DFT results

Within HSE06+D3(BJ), triclinic C₁₀H₆F₆N₂O₂ (space group #2) (remark: doubtful) is found to have an electron effective mass of 2.19 m_e. Within PBEsol, monoclinic GeHf₃N₈Si₂ (space group #8) (at 10 GPa) is found to have a mean atomic volume of 10.4 Å^3/atom. stannite copper zinc germanium selenide (+2% biaxial strain in the (100) plane) was studied in HSE06, where its theoretical minimum direct energy gap equals 0.781 eV, its energy difference ΔE with respect to the unstrained lattice equals 4.200 meV per atom and its direction-averaged in-plane stress σip (positive for tension) equals 1.512 GPa. Experimentally, unstrained Cu2ZnGeSe4 (I-4) has a band gap of 1.38 eV (powder, diffuse reflectance). monoclinic HfSe₆TaZr (space group #8) was studied in vdW-DF-C09 (remark: doubtful: it includes the strain energy of another functional's geometry), where its formation energy equals -1.18 eV per atom. Within LDA, orthorhombic BrI (space group #63) (-3% biaxial strain in the (001) plane, other dimensions held) (remark: doubtful) is found to have a harmonic average of the effective mass of holes over crystal directions of 1.544 m_e. rhombohedral Ge₄Sc₈Se₃Te (space group #166) was studied in r2SCAN, where its mean atomic volume equals 21.6 Å^3/atom. Within r2SCAN, orthorhombic InMoO₄ (space group #65) is found to have a Debye temperature from elastic constants of 538.4 K. tetragonal Cr₂O₈PbSr (space group #119) was studied in LAK, where its mean atomic volume equals 15.8 Å^3/atom. monoclinic Ag₂AuSn₄ (space group #12) (-1.5% biaxial strain in the (001) plane) was studied in HSE12s, where its theoretical band gap equals 0.00 eV. tetragonal ordered Ta₀.₅Nb₀.₅Zn₃ (space group #123) was studied in HSE06, where its formation energy equals -0.12 eV per atom. Within LDA, orthorhombic sodium diselenide (space group #64) (remark: doubtful: it relaxed to a cell whose proportions differ from the given one's by over 8%) is found to have a mean atomic volume of 21.4 Å^3/atom. rhombohedral Hf₂MgN (space group #160) was studied in WC, where its electronic DOS in a window of about ±0.2 eV centered on the Fermi energy equals 0.610 states/eV per atom and its avg. Fermi velocity vF equals 3.487 10⁵ m/s. trigonal CoPd₂PtSi₅ (space group #156) (-1.5% uniaxial strain along [0001]) was studied in HSEsol+SOC, where its mean atomic volume equals 14.7 Å^3/atom. orthorhombic CaGa₂Se₂Te₂ (space group #66) (+2.4% biaxial strain in the (001) plane) was studied in HSE06, where its electron effective mass equals 0.35 m_e. Within r2SCAN, tetragonal AsAu₂ScSe₄ (space group #82) is found to have an electron effective mass of 0.41 m_e. rhombohedral CaH₆Si (space group #148) was studied in HSE06, where its theoretical band gap equals 2.96 eV. Mn5Co6Si (space group Immm) was studied in SOGGA11, where its net magnetization equals 1.72 μ_B/atom. Within LDA, tetragonal Au₄Cr (space group #87) (spins up-up-down) is found to have a theoretical band gap of 0.00 eV. Within PET-OMat-S (machine-learned potential), tetragonal CoLa₂O₄ (space group #139) is found to have a G_VRH of 57.22 GPa, a Young's modulus (Voigt–Reuss–Hill average) of 143.5 GPa, an elastic constant C11 of 183.5 GPa, an elastic constant C12 of 0.61 GPa, an elastic constant C13 of 81.61 GPa and an elastic constant C33 of 230.5 GPa. monoclinic C₃LuY₃ (space group #9) was studied in RS-DDH+SOC, where its theoretical band gap equals 0.89 eV. Within TASK, rhombohedral La₂O₆PbTi (space group #146) is found to have a strong-absorption onset (α = 10 μm⁻¹) of 3.652 eV, a reflectance at 589 nm of 14.16 %, a refractive index at a wavelength of 589 nm of 2.206, an extinction coefficient at 589 nm of 0.000, a refractive index at a wavelength of 193 nm of 2.204 and an extinction coefficient at 193 nm of 0.953. C15 Fe₂Zr was studied in WC, where its electronic DOS in a window of about ±0.2 eV centered on the Fermi energy equals 0.770 states/eV per atom, its spin polarization P close to the Fermi level equals -12.42 % and its largest local magnetic moment (spin contribution) equals 1.919 μB. Experiment gives Fe2Zr (Fd-3m) an ordered moment of 1.56 μB (MgCu2 type, for Fe). Within r2SCAN+rVV10, Pd12AuPb3 (space group P4/mmm) is found to have a theoretical band gap of 0.00 eV. cubic CoGeMnRh (space group #216) was studied in PET-OMat-S (machine-learned potential), where its minimum optical phonon frequency ω_min at the Γ point (imaginary modes negative) equals 188.5 cm^-1. Within GW (G₀W₀@HSE06), YInPb2O7 (space group Imma) (on the lattice of YInRu2O7) is found to have a theoretical minimum direct energy gap of 2.688 eV. Within PET-OMAD-S (machine-learned potential), triclinic AlGaIn₂S₄ (space group #1) is found to have a formation energy of -0.68 eV per atom. Within HSE06+D3, cubic silicon tetrabromide (space group #217) (at 0.5 GPa) is found to have a theoretical minimum direct energy gap of 5.419 eV and a harmonic average of the effective mass of holes over crystal directions of 1.522 m_e. Within r2SCAN, orthorhombic Al₅Cu₆Ta (space group #65) is found to have a mass density of 7.214 g/cm3 and a nearest-neighbor distance averaged over all atoms of 2.522 Å. UNiSb2 (space group P4/nmm) was studied in BEEF-vdW (remark: not the ground state), where its electronic DOS in a window of about ±0.2 eV centered on the Fermi energy equals 1.300 states/eV per atom, its spin polarization P close to the Fermi level equals 58.28 % and its largest local magnetic moment (spin contribution) equals 2.193 μB. Within MACE-MPA-0 (machine-learned potential), Pt2CoAl4 (space group P4/mmm) is found to have a mean atomic volume of 15.0 Å^3/atom. Cd2Zn3SSe4 (space group R3m) was studied in MACE-MPA-0 (machine-learned potential), where its elastic constant C44 equals 16.59 GPa, its VRH Poisson's ratio equals 0.327, its aggregate compressional wave velocity VP equals 3.916 km/s, its S-wave velocity of the polycrystalline material equals 1.984 km/s and its Debye temperature from elastic constants equals 225.0 K. Within HSE06, SrAuAs (space group P-6m2) (+1.2% biaxial strain in the (0001) plane) is found to have a mean atomic volume of 25.6 Å^3/atom.